Simulation summary

PW91 run on Ag3 Cu2 Ni3 Sn4 in P2/m, #10 finished: density of states within about 0.4 eV of the Fermi level = 0.417 states/eV per atom
DFT (PBEsol) run on Ge1 Hf1 N4 Si1 in Pm, #6 finished: volume = 13.1 Å³/atom
DFT (PBE) run on WC-type MoP, (11-20) surface, 6.4 Å thick (remark: doubtful: it includes the strain energy of another functional's geometry) finished: surface energy = 2.39 J/m2
DFT (PBEsol) run on InGaO3 in R-3 finished: lattice constant a = 5.233 Å, lattice constant c = 14.07 Å, density = 6.943 g/cm³, mean distance to the nearest neighbour = 1.986 Å, shortest distance between two atoms = 1.958 Å
DFT (PBEsol) run on As2 Cd2 Sr1 in P-3m1, #164, La atom occupying a Sr lattice site, at a (0001) biaxial strain of +1.2% (ordered structure's axes), site fraction 1/6 finished: calculated widest gap near the Fermi level = 0.218 eV, calculated gap between filled and empty levels = 0.000 eV
TPSS run on Ge1 Si7 in P-43m, #215, Sb atom occupying a Ge lattice site, 1 of 4 replaced (remark: doubtful: it includes the strain energy of another functional's geometry) finished: substitution energy = 0.99 eV
PET-MAD-S 1.6 (machine-learned potential) run on ScGa3C3 in P-6m2, (11-20) surface, 8.6 Å film finished: surface energy = 0.02 J/m2
DFT (PBEsol) run on InGaNAs in P3m1, neutral As vacancy (next to 4 In), 32-atom cell, from the pure elements (remark: doubtful) finished: formation energy = 0.12 eV
WC run on AlInS3 in R3c finished: bulk modulus = 87 GPa
DFT (PBE) run on MgZnF4 in P-421m, (100) surface, 4.7 Å film finished: surface energy = 0.51 J/m2
DFT (PBEsol) run on Ge1 Si9 in I-4m2, #119, neutral Ge-on-Si antisite (site 4 of 5), 50-site supercell, μ_Ge at the Ge-rich limit finished: formation energy = 0.05 eV
SevenNet-0 (machine-learned potential) run on Hf1 O4 Si1 in Fmmm, #69 finished: formation energy = -3.05 eV/atom; vs observed: Hf1 O4 Si1 (I41/amd): formation enthalpy -2050 kJ/mol (powder, 298 K, drop solution calorimetry)
rVV10 run on Ag1 B1 P2 S6 in C2, #5 finished: lattice constant a = 5.602 Å, lattice constant b = 11.83 Å, lattice constant c = 6.524 Å, density = 2.932 g/cm³, mean distance to the nearest neighbour = 2.059 Å, β of the conventional cell = 102.4 °
DFT (PBE) run on L10 NiZn finished: calculated band gap = 0.00 eV
PBE+D3 run on Cd1 S1 Se1 Zn1 in P3m1, #156, neutral Cd self-interstitial, +1% biaxial epitaxial strain on (0001) (ordered-phase indexing), 36-atom simulation cell, elemental phases as reference (remark: doubtful: it includes the strain energy of another functional's geometry) finished: formation energy = 2.16 eV
DFT (PBE) run on Ge1 N8 Si4 Sn1 in Pm, #6, neutral vacancy on the N sublattice (site 2 of 8), vs. pure elements, 28 atoms/cell finished: formation energy = 2.23 eV
AM05 run on Ga2 S1 Se1, neutral vacancy on the Se sublattice in a sheet, simulation box of 48 atoms finished: electron affinity = 3.67 eV
DFT (PBEsol) run on Al1 Mg1 Mo4 in C2/m, #12, neutral Mo-on-Mg antisite, simulation box of 36 atoms finished: mean outward shift of the defect site's first shell of neighbours = -0.044 Å, largest shift of a host atom = 0.138 Å
AM05 run on Ge1 Si2 in C2/c, #15, (001) surface, hydrogen-terminated film, 6.5 Å thick finished: electron affinity = 3.42 eV
DFT (PBEsol) run on Co1 Cu1 Sb2 Ti2 in R3m, #160 (remark: doubtful) finished: density of states within about 0.2 eV of the Fermi level = 0.890 states/eV per atom
DFT (PBEsol) run on As1 B2 In4 P5 in Cm, #8 finished: density = 4.842 g/cm³, mean distance to the nearest neighbour = 2.180 Å, lattice constant a = 6.763 Å, lattice constant b = 11.48 Å, lattice constant c = 6.763 Å, β of the conventional cell = 111.8 °
MACE-MPA-0 (machine-learned potential) run on CsFe2As2 in I4/mmm, (101) surface, 7.2 Å film finished: surface energy = 0.53 J/m2
GLLB-SC run on In1 Se1 in R3m, #160 finished: calculated band gap = 0.86 eV; vs observed: band gap 1.29 eV (γ)
DFT (LDA) run on Al2 C3 Ti5 in R-3m, #166, Mg atom occupying a Ti lattice site (site 1 of 3), 1 of 20 replaced finished: substitution energy = 3.81 eV